At the r²SCAN level, tetragonal BaNi2P4 (I4/mmm) shows a lattice parameter along the a axis of 6.526 Å, a lattice constant c of 5.750 Å, a density ρ of 5.135 g/cm³, an average distance from each atom to its closest neighbor of 2.363 Å and an average bond length from Ni to its 4 closest atoms of 2.210 Å.

According to r²SCAN, double perovskite MgLa2ZrO6 has a lattice parameter along the a axis of 5.672 Å, a unit-cell parameter b of 5.784 Å and a lattice constant c of 9.856 Å.

At the HSE06 level, orthorhombic K2LiInAs2 (Cmce) shows a lattice parameter along the a axis of 12.89 Å, a unit-cell parameter b of 15.67 Å, a lattice constant c of 6.392 Å, a density ρ of 3.599 g/cm³, an average distance from each atom to its closest neighbor of 2.947 Å and a smallest interatomic separation of 2.703 Å. Measurements on K2LiInAs2 (Cmce) find a = 12.853, b = 15.514, c = 6.392 Å (diffraction, on the paper's own axes).

According to r²SCAN, Hf substituting for V in A15 V3Pt (Pm-3n) (16.7% Hf) has a lattice parameter along the a axis of 4.895 Å, an avg. dopant–NN distance (14 neighbors) of 2.857 Å and a volume change per atom of 7.134 %.

According to r²SCAN, tin-site ruthenium in A15 Ta3Sn (1 in every 8 substituted) has a lattice parameter along the a axis of 5.274 Å, an avg. dopant–NN distance (12 neighbors) of 2.895 Å and a volume change per atom of -1.082 %.

At the PBEsol level, tetragonal dimanganese boride (I4/mcm) shows a lattice parameter along the a axis of 5.011 Å and a lattice constant c of 4.061 Å. Experiment gives Mn2B (I4/mcm) a = 5.149, c = 4.209 Å (tetragonal).

According to r²SCAN, Sr2NiZn3Ga4 (C222) has a lattice parameter along the a axis of 6.086 Å, a unit-cell parameter b of 6.093 Å and a lattice constant c of 10.54 Å.

According to r²SCAN, iron-site scandium (12-fold site) in cubic Fe5Al8 (I-43m) (1 in every 10 substituted) has a lattice parameter along the a axis of 8.938 Å, an avg. dopant–NN distance (12 neighbors) of 2.794 Å and a volume change per atom of 5.841 %.

According to PBEsol, hexagonal UPtGa (P-62m) has a lattice parameter along the a axis of 6.898 Å and a lattice constant c of 4.090 Å. As measured, UPtGa (P-62m) has a = 7.057 Å (Fe2P type).

At the r²SCAN level, orthorhombic CsAgCl2 shows a lattice parameter along the a axis of 4.414 Å, a unit-cell parameter b of 19.26 Å, a lattice constant c of 5.646 Å, a density ρ of 4.314 g/cm³, an average distance from each atom to its closest neighbor of 2.797 Å and a smallest interatomic separation of 2.530 Å. In the lab, it shows a = 4.376, b = 19.186, c = 5.685 Å (on the paper's own axes).

According to r²SCAN, aluminum-site molybdenum in 211 MAX phase vanadium aluminium carbide (1 in every 8 substituted) has a lattice parameter along the a axis of 2.881 Å, a lattice constant c of 13.19 Å, an avg. dopant–NN distance (12 neighbors) of 2.815 Å and a volume change per atom of 0.267 %.

According to PBEsol, oxygen-site nitrogen (5-fold site) in cubic Mg6FeO8 (Fm-3m) (1 in every 16 substituted) has a lattice parameter along the a axis of 8.374 Å, an avg. dopant–NN distance (5 neighbors) of 2.053 Å and a volume change per atom of 0.735 %.